Calculated properties

rev-vdW-DF2 gives rubidium zinc arsenide (RbZn4As3) (space group P4/mmm, no. 123) (uniaxially strained by +1.6% along [110], zero transverse strain) a total energy per atom referenced to zero strain of 1.075 meV atom⁻¹ and a uniaxial tensile stress (negative in compression) of 0.924 GPa.
rigid-ion Morse (force field) predicts that titanium(IV) oxide (space group C2221, no. 20) has a mean atomic volume of 23.3 Å³/atom. Measurements on TiO2 (P42/mnm) find a volume of 10.41 Å³/atom (diffraction).
PBE predicts that a sheet of In2Sb4Te9 has an ionisation energy of 4.84 eV.
PBE gives a 2D sheet of Hf6S10TeSe (+1% equibiaxial in-plane strain) a calculated bandgap energy of 0.80 eV.
PBEsol predicts that ordered Cd0.25Zn0.75Te (space group P3m1, no. 156) has an electron effective mass m* of 0.07 m₀.
PBEsol gives R-phase bismuth iron oxide ((0001) biaxial strain, ε = -1.2%) a strain along the (0001) plane normal of 1.107 %.
vdW-DF-cx predicts that B1 sodium fluoride (uniaxially strained by -2% along [110]) has a mean atomic volume of 12.9 Å³/atom. Measurements on unstrained NaF (Fm-3m) find a volume of 12.49 Å³/atom (341 K, diffraction).
rSCAN gives a 2D sheet of stannic sulfide an electron affinity χ of 5.21 eV.
WC gives Al2AsSb (space group P4/mmm) an electronic density of states near the Fermi level (within about 0.2 eV) of 0.520 states/eV per atom and a Fermi velocity averaged over the Fermi surface of 6.396 10⁵ m/s.
RPBE gives BaSrRu2O6 (space group P4/mmm) an electronic density of states near the Fermi level (within about 0.2 eV) of 0.486 states/eV per atom, a spin polarization P close to the Fermi level of -0.22 % and a largest local spin magnetic moment μ_spin of 1.209 Bohr magnetons.
r2SCAN predicts that ordered Si0.5Sn0.5 (space group P63/mmc, no. 194) has a heat of formation of 0.49 eV per atom.
LDA predicts that ruthenium nickel silicide (RuNiSi2) (space group P21, no. 4) has a distance from silicon to the closest atom in its first coordination shell of 2.339 Å and a distance from silicon to the furthest atom in its first coordination sphere of 2.903 Å.
PBEsol gives Co3Pd (space group P4/mmm) a free-carrier plasma energy in the c direction of 5.973 eV, a direction-averaged resistivity scaling figure of merit (ρ0λ) of 5.957 10⁻¹⁶ Ω m², a basal-plane ρλ of 5.286 10⁻¹⁶ Ω m² and a ρ0 × λ (∥ c) of 7.986 10⁻¹⁶ Ω m².
PBEsol predicts that Tl3ClBr2 (space group P-6m2, no. 187) has an a-axis lattice constant of 4.424 Å, a c of 11.98 Å, a calculated density of 6.614 g/cm^3 and a mean nearest-neighbor separation of 3.225 Å.
PBE+U gives Y2Mn2O7 (space group Fd-3m) (+1.5% biaxial strain in the (001) plane) a largest local spin magnetic moment μ_spin of 3.180 Bohr magnetons.
PET-OMAD-S (machine-learned potential) predicts that KGaCuAs2 (space group P-4m2) has a lowest Γ-point phonon frequency excluding acoustic modes (imaginary reported as negative) of 56.84 cm⁻¹.